cadmium telluride; DFT-LDA; volume: 33.5 Å³ per atom; vs lab value: volume = 34.01 Å³/atom (diffraction)
tetragonal Nb2PtNi (space group #123); r2SCAN meta-GGA (remark: doubtful); mean Fermi velocity: 4.672 10⁵ m/s
orthorhombic Cd4SSeTe2 (space group #38); DFT (PBEsol); calculated band gap: 0.39 eV
rhombohedral MgIn2P2 (space group #166); r2SCAN meta-GGA; density of states within about 0.2 eV of the Fermi level: 0.049 states/eV per atom